DFT results

Zn3Al2O6 [R3m]
functional: hybrid DFT (HSE06)
calculated smallest direct gap: 3.494 eV

Rb3WO3F3 [R3], on the lattice of K3WO3F3
functional: r2SCAN+D3(BJ)
calculated smallest direct gap: 5.255 eV

InAl2B2N5 [Imm2], under uniaxial strain of +3% in the [001] direction, other dimensions fixed
functional: DSH
calculated smallest direct gap: 3.935 eV

Mg4AsPN6 [Cm]
functional: hybrid DFT (HSE06)
calculated smallest direct gap: 5.025 eV

2H-tungsten diselenide, at 4.5 GPa
functional: DFT-LDA
calculated smallest direct gap: 1.592 eV
measured: WSe2 (P63/mmc) at ambient pressure: smallest direct gap = 1.69 eV (0 K, reflectance of the A exciton)

CuHg2GaSe4 [I-4], +0.75% shear strain between [110] and [001]
functional: HISS+SOC
calculated smallest direct gap: 0.846 eV
energy relative to the unstrained cell: 0.164 meV/atom
shear stress: 0.282 GPa

LuInSb2O8 [Cm]
functional: DFT (PBEsol)
calculated smallest direct gap: 1.815 eV

Rb2K3AgO2Te [Pmm2]
functional: DFT-LDA
calculated smallest direct gap: 1.373 eV